DFT results

CoRh3As4P4 in P1; DFT (PBEsol); theoretical E_gap: 0.36 eV
Ti3TaMo8 in Immm; hybrid DFT (HSE06); theoretical E_gap: 0.00 eV
Pb8Se3S3 in C2/m; HISS; theoretical E_gap: 0.00 eV
MnCo2Ge in Cmmm; PBEsol+DMFT; theoretical E_gap: 0.00 eV [experiment: MnCo2Ge (L21 Heusler, Fm-3m): band gap 0 eV (metallic, no gap)]
MgZn2N2(11-20) surface in P-3m1, film thickness 5.0 Å; r²SCAN+D3(BJ) (remark: doubtful: the gap is so narrow that the bands may be crossed or inverted); theoretical E_gap: 0.10 eV
ordered Sr0.5Ca0.5Ga, thin film exposing the (010) face, thickness: approx. 8 Å, indexing: ordered cell; hybrid DFT (HSE06); theoretical E_gap: 0.00 eV
KFe2Se3 in Cmcm; hybrid DFT (HSE06); theoretical E_gap: 0.00 eV
Mg3HfNi4(110) surface in P4/mmm, film thickness 6.5 Å; hybrid DFT (HSE06); theoretical E_gap: 0.00 eV
VMo4Si3(101) surface in I4/mcm, film thickness 8.6 Å; DFT (r2SCAN); theoretical E_gap: 0.00 eV
AgAsSe in Pnma; MN15-L; theoretical E_gap: 0.00 eV
ZrPtSi2(001) surface in Cmcm, film thickness 7.8 Å; hybrid DFT (HSE06); theoretical E_gap: 0.00 eV
WPd2(100) surface in Immm, film thickness 5.5 Å; hybrid DFT (HSE06); theoretical E_gap: 0.00 eV
Ag2CdSiS3Se in Cm; DFT (PBEsol); theoretical E_gap: 0.75 eV
CoAu5 in P4/mmm; HSE12s; theoretical E_gap: 0.00 eV
ordered In0.5Ga0.5As in Cmmm; r²SCANh; theoretical E_gap: 0.96 eV [experiment: In0.5Ga0.5As (alloy): band gap 0.8 eV (polycrystal, 100 K, direct, n = 5e16 to 2.5e18 cm-3, photoconductivity)]
Y3Rh2Ag(101) surface in P4/mmm, film thickness 9.7 Å; MVS; theoretical E_gap: 0.00 eV